rhombohedral Cu3LiO2 in R-3m by r2SCAN+D3(BJ) => calculated E_gap 1.5 eV
Ti3VSi8 in C222, -2% biaxial strain in the (001) plane by CHGNet 0.3.0 (machine-learned potential) => energy difference ΔE with respect to the unstrained lattice 8.393 meV/atom, average in-plane stress (tensile positive) -5.112 GPa
tetragonal Cu2MoTi in P4mm by optB88-vdW (remark: doubtful: it includes the strain energy of another functional's geometry) => ΔHf 0.1 eV per atom
monoclinic Ga5AlP6 in Cm, (100) in-plane biaxial strain of +2% by DFT (PBE) => volume 22 Å³ per atom
monoclinic WHfIn2O7 in Cm by DFT-LDA (remark: doubtful: it includes the strain energy of another functional's geometry) => ΔHf -2.3 eV per atom
monoclinic AlIn3P2As2 in Cm, (001) in-plane biaxial strain of +2% by PW91 => calculated smallest direct gap 0.407 eV
pre-perovskite lead titanium oxide, +2.25% equibiaxial strain in (001), other strain components zero by DFT (PBEsol) => energy difference ΔE with respect to the unstrained lattice 3.957 meV/atom, average in-plane stress (tensile positive) 2.219 GPa
CoFe in Amm2 by EAM (force field) => volume 11 Å³ per atom; vs measured: CoFe (Pm-3m): volume = 11.66 Å³/atom (diffraction)
HfTi2O6 in C222, on the lattice of GeTi2O6 by PBE0 => calculated E_gap 6.5 eV
cubic perovskite potassium trifluorozincate by DFT (PBE) (remark: doubtful) => harmonic mean of the directional hole effective masses 1.276 m_0
orthorhombic AlGaMn2 in Pmmm, antiferromagnetic order between adjacent (001) planes by DFT (r2SCAN) => magnetization M 0.0 μB per atom
trigonal ScInNAs in P3m1 by PET-OMAD-S (machine-learned potential) (remark: without LO-TO splitting) => maximum zone-center phonon frequency (no LO-TO splitting) 460 1/cm
rhombohedral Ba2P in R-3m by DFT-LDA => K0 21 GPa
cubic Co3Mn in Pm-3m, lattice parameters set to IrCo3 values by DFT (PBE) (remark: doubtful) => largest atomic spin magnetic moment 2.804 Bohr magnetons; vs measured: unstrained Co0.75Mn0.25 (alloy, Fm-3m): ordered moment = 0.6 μB (for Co, average moment)
monoclinic CoFe2MnB2 in Cm, (001) in-plane biaxial strain of -0.8% by DFT (PBE) => volume 9 Å³ per atom
MgCdS2 in P4/mmm by DFT (PBE) => ΔHf -1.0 eV per atom
Pb2ZrSnO6 in P4mm, -2.25% biaxial strain in the (100) plane, other dimensions held by DFT (PBEsol) => average electron effective mass 0.31 m_0
Pt3SnS2Se6, freestanding sheet, uniaxial ε = -1.6% along the shortest lattice translation by DFT (PBEsol) => E_vac − E_VBM 5.4 eV
tetragonal HgK2O2 in I4/mmm by MACE-MPA-0 (machine-learned potential) => ΔHf -1.2 eV per atom
cubic TaCa3O4 in Pm-3m, lattice parameters set to Ca3VO4 values by PET-OMat-S (machine-learned potential) => Voigt–Reuss–Hill shear modulus 60.02 GPa, E_VRH 147.5 GPa, elastic modulus C11 200.7 GPa, elastic modulus C12 35.37 GPa, elastic modulus C44 48.33 GPa, ν (Hill average) 0.228
Sc2MnNiO6 in P21/c by PBE+U => magnetization M 0.5 μB per atom
trigonal GaNaOS in P3m1 by DFT (PBE) => ΔHf -0.9 eV per atom
spinel nickel orthogermanate, (001) in-plane biaxial strain of -0.75% by DFT-LDA => largest atomic spin magnetic moment 1.526 Bohr magnetons; vs measured: unstrained Ni2GeO4 (spinel, Fd-3m): ordered moment = 2.2 μB (for Ni, neutron diffraction)
orthorhombic Co3Sr2LiO6 in Fmmm by PBE+U => length of lattice vector a 8.088 Å, b lattice parameter 10.96 Å, c-axis lattice parameter 13.61 Å